Computed values

Calculations on monoclinic ZnGeAs2 (zinc germanium diarsenide) (space group C2) with HSE yield a cell volume per atom of 22.7 A^3/atom. Measurements on ZnGeAs2 (I-42d) find a volume of 22.40 Å³/atom (diffraction).
Calculations on MgZnAl (space group F-43m) with r²SCAN yield a cell volume per atom of 19.2 A^3/atom.
Calculations on MgZn2O3 (space group I-4m2) (-0.75% biaxial strain in the (110) plane) with r²SCAN yield a cell volume per atom of 11.8 A^3/atom.
Calculations on rhombohedral ordered Sr0.5Ca0.5Te (space group R-3m) with r²SCAN yield a cell volume per atom of 35.1 A^3/atom.